DFT results

When MgPt₃In₂ in P3̄m1 is calculated with DFT (r2SCAN), the volume is 17.1 Å³/atom.
Measurements on unstrained SiC (R3m) find a volume of 10.36 Å³/atom (diffraction). When 4H-silicon carbide (biaxial ε_∥ = -1.5%, (101̄0) plane) is calculated with GFN1-xTB (tight binding), the volume is 11.0 Å³/atom.
We ran DFT-PBEsol on YTiInGa in F-43m (remark: not the ground state) and found that its volume is 20.4 Å³/atom.
When Na3LiZr2Se6 in C2/m is calculated with DFT (r2SCAN), the volume is 23.2 Å³/atom.
When HfRuCoAl in F4̄3m is calculated with DFT-PBEsol, the volume is 14.0 Å³/atom.
As measured, TaB2 (P6/mmm) has a volume of 8.93 Å³/atom (diffraction). When AlB2-type tantalum diboride in P6/mmm is calculated with MS1, the volume is 9.1 Å³/atom.
We ran DFT (LDA) on ZnHgTi2O6 in R3 (+1.2% uniaxial strain along [0001]) and found that its volume is 10.9 Å³/atom.
When Ca₂Au₂SeTeF₂ in P4mm is calculated with hybrid DFT (HSE06), the volume is 19.6 Å³/atom.